Calculated properties

- Li3NbS3Te in R3m, +1% biaxial strain in the (0001) plane: PET-OMat-S (machine-learned potential) E_strained − E_unstrained 0.301 meV atom⁻¹, mean in-plane stress σ_∥ (positive = tensile) 0.162 GPa
- Be2Zn3Se5 in R3m: r2SCAN (remark: without LO-TO splitting) highest optical phonon frequency at Γ 546 cm-1
- PdAg in P-6m2: MS2 average DOS within approximately ±0.2 eV of the Fermi level 0.471 states/eV per atom, average electron speed at the Fermi level 6.871 10⁵ m/s
- Ta3C2P in P63/mmc: r2SCAN formation enthalpy -0.78 eV atom⁻¹
- Sn2SiC in P3m1: LDA (remark: without LO-TO splitting) highest optical phonon frequency at Γ 550 cm-1
- white tin (Sn), +0.8% biaxial strain in the (100) plane: LDA (remark: without LO-TO splitting) highest optical phonon frequency at Γ 129 cm-1; vs observed: Sn (β-Sn, I41/amd): highest zone-centre phonon 126.6 cm⁻¹ (Γ5 mode, zero-pressure value of fit to pressure data, Raman spectroscopy)
- Ba2V2Se2OF2 in I4/mmm, +1.5% uniaxial strain along [100]: BEEF-vdW (remark: not the ground state) magnetization M 0.63 Bohr magnetons per atom
- Sr2Ru4Si3Ge in Amm2, at 2.5 GPa: r2SCAN volume per atom 18.0 Å³/atom
- Ag2ZnI4 in I-4: HSE06 volume per atom 37.1 Å³/atom
- NiAg4 in I4/m: WC average DOS within approximately ±0.4 eV of the Fermi level 0.653 states/eV per atom
- cubic ZrPt3: LDA volume per atom 15.6 Å³/atom; vs observed: volume 15.88 Å³/atom (diffraction)
- TaAuZn4 in P6/mmm: LDA volume per atom 14.4 Å³/atom
- Zr4Rh4As3P in P-43m: r2SCAN formation enthalpy -1.17 eV atom⁻¹
- LaIrPoO6 in P312: HSE06 calculated E_g (direct) 1.385 eV
- HfPtSi in F-43m: LDA m_e* 1.10 mₑ
- C15 TaCr2: BEEF-vdW volume per atom 13.9 Å³/atom; vs observed: TaCr2 (P63/mmc): volume 14.11 Å³/atom (diffraction)